rhombohedral Ni3C, -1% uniaxial strain along [11-20]; r2SCAN+rVV10; average volume per atom: 9 Å3/atom
CaYS2 (space group P4/mmm); r2SCAN; lattice parameter a: 3.948 Å; c-axis length: 5.591 Å; density ρ: 3.680 g/cm³; average nearest-neighbor distance: 2.791 Å
hexagonal Al9Co2Sr (space group P6/mmm, no. 191); WC; calculated band gap Eg: 0.0 eV; vs measured: band gap 0 eV (a metal, no gap)
1T-HfSe2, +2% uniaxial strain along [0001]; HSE06+D3(BJ); calculated band gap Eg: 1.2 eV; vs measured: unstrained HfSe2 (P-3m1): band gap 1.1 eV
tetragonal Sn4AuPd (space group P4/mmm, no. 123); HSE06 (remark: without LO-TO splitting); highest phonon wavenumber at q = 0 (without LO–TO splitting): 159 cm-1
BaIrGa2 (space group R-3m); revTPSS; calculated band gap Eg: 0.0 eV
monoclinic CsLa2NaTe4 (space group P2/m, no. 10); vdW-DF3-opt2; isotropic aggregate VS: 1.674 km s⁻¹; Debye characteristic temperature from elastic data: 163.5 K
tetragonal ordered Sc0.625Ga0.375N (space group P4mm, no. 99), on the lattice of Sc5Al3N8; SG4; calculated band gap Eg: 0.2 eV
tetragonal In3AlMg2Y6 (space group I4mm, no. 107), on the lattice of Y6Zn2AlIn3; LDA; mean density of states in a window of roughly ±0.4 eV centred on EF: 0.675 states/eV per atom
orthorhombic Ag3Pt2Y (space group Imm2, no. 44); r2SCAN; room-temperature resistivity: 24 uOhm cm
trigonal Ga2SbN2As (space group P3m1, no. 156); SOGGA; mean density of states in a window of roughly ±0.2 eV centred on EF: 0.150 states/eV per atom
cubic AuAt (space group F-43m, no. 216); PBEsol; GH: 6.69 GPa; aggregate Young's modulus Y (VRH): 19.08 GPa; C11: 47.37 GPa; C12: 40.89 GPa; C44: 10.83 GPa; Voigt-Reuss-Hill Poisson ratio ν_VRH: 0.426